Simulation summary

C<sub>4</sub>H<sub>4</sub>TlI<sub>3</sub>N<sub>2</sub> (space group P-1, triclinic), -0.75% uniaxial strain along [010] by r2SCAN+D3(BJ) -> lattice constant a 7.432 Å, lattice constant b 9.438 Å, lattice constant c 9.601 Å, density 3.819 g/cm³, mean distance to the nearest neighbour 1.572 Å, shortest distance from N to its first shell of neighbours 1.330 Å
Co<sub>2</sub>Au<sub>3</sub>In<sub>2</sub>Bi (space group Pmm2, orthorhombic), at 4 GPa by GGA-PBEsol -> lattice constant a 4.351 Å, lattice constant b 6.320 Å, lattice constant c 5.178 Å, density 13.38 g/cm³, mean distance to the nearest neighbour 2.644 Å, shortest distance from Au to its first shell of neighbours 2.707 Å
Ba<sub>2</sub>IrCuAl<sub>4</sub> (space group Amm2, orthorhombic), -1.2% biaxial strain in the (100) plane by r²SCAN -> lattice constant a 7.356 Å, lattice constant b 4.184 Å, lattice constant c 12.20 Å, density 5.647 g/cm³, mean distance to the nearest neighbour 2.699 Å, shortest distance from Ir to its first shell of neighbours 2.525 Å
Cd<sub>5</sub>MgSe<sub>4</sub>Te<sub>2</sub> (space group P3m1, trigonal) by HSE -> lattice constant a 4.427 Å, lattice constant c 21.62 Å, density 5.236 g/cm³, mean distance to the nearest neighbour 2.681 Å, shortest distance from Se to its first shell of neighbours 2.577 Å, longest distance from Se to its first shell of neighbours 2.688 Å
WMoRuCo5 (space group Amm2) by r²SCAN -> lattice constant a 4.103 Å, lattice constant b 5.130 Å, lattice constant c 8.909 Å, density 11.96 g/cm³, mean distance to the nearest neighbour 2.498 Å
Co<sub>4</sub>Au (space group I4/m, tetragonal), no spin by GGA-PBEsol -> lattice constant a 5.663 Å, lattice constant c 3.530 Å, density 12.69 g/cm³, mean distance to the nearest neighbour 2.396 Å
VPt<sub>3</sub>Se<sub>4</sub>Te<sub>4</sub> (space group P3m1, trigonal), no spin by r2SCAN+D3(BJ) -> lattice constant a 3.796 Å, density 8.764 g/cm³, mean distance to the nearest neighbour 2.600 Å
La<sub>3</sub>Ru<sub>2</sub>Ge<sub>3</sub> (space group C2/m, monoclinic), -2% biaxial strain in the (010) plane by r²SCAN -> lattice constant a 15.98 Å, lattice constant b 4.535 Å, lattice constant c 5.149 Å, density 7.590 g/cm³, mean distance to the nearest neighbour 2.703 Å, shortest distance from Ge to its first shell of neighbours 2.456 Å
MnWO4 (space group P2/c) by r²SCAN -> lattice constant a 4.787 Å, lattice constant b 5.754 Å, lattice constant c 5.004 Å, density 7.297 g/cm³, mean distance to the nearest neighbour 1.894 Å, β of the conventional cell 91.09 °; vs experiment: a = 4.824, b = 5.75, c = 4.99 Å (on the paper's own axes), density = 7.12 g/cm³ (huebnerite, specific gravity)
Sb<sub>3</sub>Te<sub>4</sub> (space group R-3m, rhombohedral), at 1.5 GPa by r2SCAN+D3(BJ) -> lattice constant a 4.405 Å, lattice constant c 38.38 Å, density 6.765 g/cm³, mean distance to the nearest neighbour 3.034 Å, shortest distance from Te to its first shell of neighbours 3.001 Å, longest distance from Te to its first shell of neighbours 3.169 Å
Ta<sub>2</sub>SnO<sub>6</sub> (space group C2/c, monoclinic), -3% biaxial strain in the (010) plane by HSE -> lattice constant a 16.76 Å, lattice constant b 4.988 Å, lattice constant c 5.399 Å, density 8.489 g/cm³, mean distance to the nearest neighbour 1.925 Å, shortest distance from O to its first shell of neighbours 1.862 Å
MgS (space group P3m1) by r²SCAN -> lattice constant a 4.010 Å, lattice constant c 45.62 Å, density 2.062 g/cm³, mean distance to the nearest neighbour 2.451 Å, shortest distance from Mg to another atom 2.448 Å; vs experiment: MgS (cubic, Fm-3m): density = 2.68 g/cm³ (theoretical density)